According to MACE-MPA-0 (machine-learned potential), MgCdZn2O4 (P3m1) has a G_VRH of 32.42 GPa, a Young's modulus E in the Hill approximation of 88.56 GPa, a C11 of 152.6 GPa, a C12 of 85.05 GPa, a C13 of 84.12 GPa and a C33 of 182.0 GPa.
According to PET-OMat-S (machine-learned potential), Sr4PdCuZn2 (P-6) has a G_VRH of 15.71 GPa, a Young's modulus E in the Hill approximation of 39.02 GPa, a largest normal-mode wavenumber at the simulation cell's Brillouin-zone center of 190.4 cm⁻¹, an energy per atom referenced to the P-6m2 atomic arrangement of -4.991 meV per atom, a Hill-averaged Poisson ratio of 0.242 and a longitudinal wave velocity of the polycrystalline aggregate of 3.413 km s⁻¹.
According to DFT-LDA, carbon dioxide (P4_2/mnm) (started as P41212) has a G_VRH of 7.02 GPa, a Young's modulus E in the Hill approximation of 18.20 GPa, a relative energy E_rel (reference: Pbcn structure) of -7.29 meV per atom and a Hill-averaged Poisson ratio of 0.296. Measurements on CO2 (Pa-3) find a Poisson's ratio of 0.26 (80 K). Measurements on CO2 (solid, Pa-3) find a Young's modulus of 13.12 GPa (80 K).
According to PET-OMat-S (machine-learned potential), Cr3Au5 (Cmmm) (remark: not the ground state) has a G_VRH of 36.45 GPa, a Young's modulus E in the Hill approximation of 99.13 GPa, a Hill-averaged Poisson ratio of 0.360, a longitudinal wave velocity of the polycrystalline aggregate of 3.475 km s⁻¹, a vt (polycrystal) of 1.625 km s⁻¹ and a Debye temperature derived from elastic moduli of 211.2 K.
According to PET-OMAD-S (machine-learned potential), Pb3Sn3Se4Te2 (C2/m) has a G_VRH of 21.69 GPa, a Young's modulus E in the Hill approximation of 56.35 GPa, a Hill-averaged Poisson ratio of 0.299, a longitudinal wave velocity of the polycrystalline aggregate of 3.203 km s⁻¹, a vt (polycrystal) of 1.715 km s⁻¹ and a Debye temperature derived from elastic moduli of 185.5 K.
At the DFT (PBEsol) level, strontium hexafluoroplumbate(IV) (R-3) shows a G_VRH of 18.54 GPa, a Young's modulus E in the Hill approximation of 48.96 GPa, a C11 of 73.96 GPa, a C12 of 34.16 GPa and a C13 of 19.61 GPa.
At the DFT (PBEsol) level, K4ThS4 (C2/m) shows a G_VRH of 11.21 GPa, a Young's modulus E in the Hill approximation of 28.80 GPa, a Hill-averaged Poisson ratio of 0.284, a longitudinal wave velocity of the polycrystalline aggregate of 3.553 km s⁻¹ and a vt (polycrystal) of 1.950 km s⁻¹.
According to PET-OMat-S (machine-learned potential), SrY3Mg4 (P4/mmm) (on the lattice of SrCa3Mg4) has a G_VRH of 14.20 GPa, a Young's modulus E in the Hill approximation of 35.78 GPa, a C11 of 53.75 GPa, a C12 of 1.18 GPa, a C13 of 20.11 GPa and a C33 of 33.41 GPa.
According to PET-MAD-S 1.6 (machine-learned potential), YZnIn (P-62m) has a G_VRH of 41.33 GPa, a Young's modulus E in the Hill approximation of 102.9 GPa, a relative energy E_rel (reference: C2/m structure) of 54.86 meV per atom, a Hill-averaged Poisson ratio of 0.244, a longitudinal wave velocity of the polycrystalline aggregate of 4.296 km s⁻¹ and a vt (polycrystal) of 2.499 km s⁻¹.
At the PET-OMAD-S (machine-learned potential) level, Y3Rh2Pt (P4/mmm) shows a G_VRH of 34.16 GPa, a Young's modulus E in the Hill approximation of 92.99 GPa, a C11 of 148.9 GPa, a C12 of 93.00 GPa, a C13 of 92.35 GPa and a C33 of 149.8 GPa.
At the EAM (force field) level, Ti2MoCo6Ni3 (R3m) shows a G_VRH of 37.05 GPa, a Young's modulus E in the Hill approximation of 102.4 GPa, a C11 of 198.2 GPa, a C12 of 151.1 GPa, a C13 of 85.33 GPa and a C33 of 265.6 GPa.
According to SevenNet-l3i5 (machine-learned potential), KTaO2 (R3m) has a G_VRH of 73.13 GPa, a Young's modulus E in the Hill approximation of 190.5 GPa, a C11 of 316.3 GPa, a C12 of 160.5 GPa, a C13 of 69.13 GPa and a C33 of 249.9 GPa.
At the PET-OMat-S (machine-learned potential) level, In5P2As3 (I-4m2) shows a G_VRH of 28.06 GPa, a Young's modulus E in the Hill approximation of 71.34 GPa, a C11 of 95.67 GPa, a C12 of 20.45 GPa, a C13 of 39.73 GPa and a C33 of 76.27 GPa.
At the CHGNet 0.3.0 (machine-learned potential) level, LaNiO6Cl (P312) (remark: not the ground state) shows a G_VRH of 36.75 GPa, a Young's modulus E in the Hill approximation of 101.3 GPa, a C11 of 194.5 GPa, a C12 of 121.9 GPa, a C13 of 106.3 GPa and a C33 of 189.2 GPa.
According to SevenNet-0 (machine-learned potential), Li2Y2SiS6 (Cc) has a G_VRH of 12.08 GPa, a Young's modulus E in the Hill approximation of 32.20 GPa, a Hill-averaged Poisson ratio of 0.333, a longitudinal wave velocity of the polycrystalline aggregate of 4.174 km s⁻¹, a vt (polycrystal) of 2.088 km s⁻¹ and a Debye temperature derived from elastic moduli of 247.2 K.
According to vdW-DF3-opt2, NaCdPbSb (F-43m) has a G_VRH of 5.16 GPa, a Young's modulus E in the Hill approximation of 14.72 GPa, a C11 of 36.95 GPa, a C12 of 31.82 GPa, a C44 of 8.21 GPa and a Hill-averaged Poisson ratio of 0.427.
According to PET-OMat-S (machine-learned potential), TaVNi4 (Pmmn) has a G_VRH of 66.05 GPa, a Young's modulus E in the Hill approximation of 178.8 GPa, a Hill-averaged Poisson ratio of 0.353, a longitudinal wave velocity of the polycrystalline aggregate of 5.289 km s⁻¹, a vt (polycrystal) of 2.518 km s⁻¹ and a Debye temperature derived from elastic moduli of 364.3 K.
At the MACE-MPA-0 (machine-learned potential) level, Zr4Ti2WBi (Amm2) shows a G_VRH of 26.49 GPa, a Young's modulus E in the Hill approximation of 73.37 GPa, a Hill-averaged Poisson ratio of 0.385, a longitudinal wave velocity of the polycrystalline aggregate of 4.084 km s⁻¹, a vt (polycrystal) of 1.767 km s⁻¹ and a Debye temperature derived from elastic moduli of 215.8 K.
At the PET-OMat-S (machine-learned potential) level, Fe3Cu3C2 (R32) shows a G_VRH of 57.93 GPa, a Young's modulus E in the Hill approximation of 155.9 GPa, a C11 of 252.2 GPa, a C12 of 142.1 GPa, a C13 of 124.5 GPa and a C33 of 230.8 GPa.
According to MACE-MPA-0 (machine-learned potential), Ir3Co13 (Cmm2) has a G_VRH of 103.7 GPa, a Young's modulus E in the Hill approximation of 269.1 GPa, a Hill-averaged Poisson ratio of 0.297, a longitudinal wave velocity of the polycrystalline aggregate of 5.488 km s⁻¹, a vt (polycrystal) of 2.949 km s⁻¹ and a Debye temperature derived from elastic moduli of 432.0 K.
According to SevenNet-0 (machine-learned potential), NaAlSiSe4 (I-4) has a G_VRH of 10.41 GPa, a Young's modulus E in the Hill approximation of 27.17 GPa, a C11 of 43.66 GPa, a C12 of 13.31 GPa, a C13 of 18.71 GPa and a C33 of 25.38 GPa.
According to PET-OMat-S (machine-learned potential), NaTlIn2Cl4 (P2/m) has a G_VRH of 7.51 GPa, a Young's modulus E in the Hill approximation of 20.00 GPa, a Hill-averaged Poisson ratio of 0.332, a longitudinal wave velocity of the polycrystalline aggregate of 2.751 km s⁻¹, a vt (polycrystal) of 1.379 km s⁻¹ and a Debye temperature derived from elastic moduli of 145.8 K.
At the PET-OMat-S (machine-learned potential) level, AgPd2Sn4 (R-3m) shows a G_VRH of 17.27 GPa, a Young's modulus E in the Hill approximation of 47.94 GPa, a C11 of 89.49 GPa, a C12 of 67.96 GPa, a C13 of 52.27 GPa and a C33 of 117.2 GPa.
At the PET-OMat-S (machine-learned potential) level, OsCuC5N6O (I4mm) shows a G_VRH of 14.26 GPa, a Young's modulus E in the Hill approximation of 37.91 GPa, a C11 of 93.94 GPa, a C12 of 79.68 GPa, a C13 of 5.90 GPa and a C33 of 37.65 GPa.
At the DFT (PBEsol) level, manganese(II) dicyanamide (P4_2/mnm) (remark: not the ground state) shows a G_VRH of 8.49 GPa, a Young's modulus E in the Hill approximation of 23.32 GPa, a C11 of 21.13 GPa, a C12 of 19.17 GPa, a C13 of 37.54 GPa and a C33 of 163.9 GPa.
At the MACE-MPA-0 (machine-learned potential) level, ordered Sn0.25Si0.75 (P-4m2) shows a G_VRH of 31.84 GPa, a Young's modulus E in the Hill approximation of 83.55 GPa, a C11 of 119.9 GPa, a C12 of 41.74 GPa, a C13 of 59.27 GPa and a C33 of 107.0 GPa.
According to DFT (PBEsol), BaAgLiSe2 (Cmme) has a G_VRH of 20.18 GPa, a Young's modulus E in the Hill approximation of 52.70 GPa, a Hill-averaged Poisson ratio of 0.306, a longitudinal wave velocity of the polycrystalline aggregate of 3.562 km s⁻¹ and a vt (polycrystal) of 1.883 km s⁻¹.
According to EAM (force field), Ti2Ag5 (R-3m) has a G_VRH of 29.90 GPa, a Young's modulus E in the Hill approximation of 81.48 GPa, a C11 of 151.7 GPa, a C12 of 77.88 GPa, a C13 of 66.49 GPa and a C33 of 165.0 GPa.
At the SevenNet-0 (machine-learned potential) level, YGaBr6 (Fm-3m) shows a G_VRH of 13.58 GPa, a Young's modulus E in the Hill approximation of 34.98 GPa, a C11 of 58.16 GPa, a C12 of 12.25 GPa, a C44 of 9.41 GPa and a Hill-averaged Poisson ratio of 0.288.
At the PET-OMAD-S (machine-learned potential) level, Ca2Ir4ZnGa3 (P-4m2) shows a G_VRH of 32.91 GPa, a Young's modulus E in the Hill approximation of 90.91 GPa, a C11 of 163.7 GPa, a C12 of 85.13 GPa, a C13 of 123.0 GPa and a C33 of 186.9 GPa.
At the PET-OMat-S (machine-learned potential) level, Hf2TiCr3C2 (P3m1) shows a G_VRH of 17.14 GPa, a Young's modulus E in the Hill approximation of 49.52 GPa, a C11 of 205.2 GPa, a C12 of 170.8 GPa, a C13 of 86.34 GPa and a C33 of 240.6 GPa.
At the CHGNet 0.3.0 (machine-learned potential) level, AlB2-type manganese diboride (remark: not the ground state) shows a G_VRH of 28.16 GPa, a Young's modulus E in the Hill approximation of 82.09 GPa, a C11 of 456.3 GPa, a C12 of 324.5 GPa, a C13 of 273.9 GPa and a C33 of 336.3 GPa.